crystal	symmetry	theory	remark	result	measured
As1 K1 Pt1	#198	r²SCAN+rVV10	-	density 6.97 g/cm³; energy above competing phases -57 meV/atom; cohesive energy 3.98 eV/atom; states at Fermi level 0.192 per eV per atom	-
Ca1 F1 Hg5 Tl1	#129	r²SCAN+rVV10	-	density 11.46 g/cm³; energy above competing phases 27 meV/atom; cohesive energy 2.06 eV/atom; states at Fermi level 0.33 per eV per atom	-
Br2 Cl1 Sb1	#9	PBE+D3	-	volume 32.9 Å³ per atom	-
Rb5 S4 Tl1	#111	r2SCAN	-	density 3.35 g/cm³; energy above competing phases 279 meV/atom; cohesive energy 2.59 eV/atom	-
Cd6 Tm2 Zn1	#12	r2SCAN	4f moments left out	net moment 0.00 μB per atom	-
antifluorite Mg2Si	-	HSE06	without LO-TO splitting	top optical phonon 282 cm⁻¹	highest zone-centre phonon = 267 cm⁻¹ (at 300 K)
Hg1 Na2 S2	#14	HSE06	-	theoretical least direct gap 3.07 eV	-
RbBiTe2	R-3m	r²SCAN+rVV10	-	static permittivity 31.1	-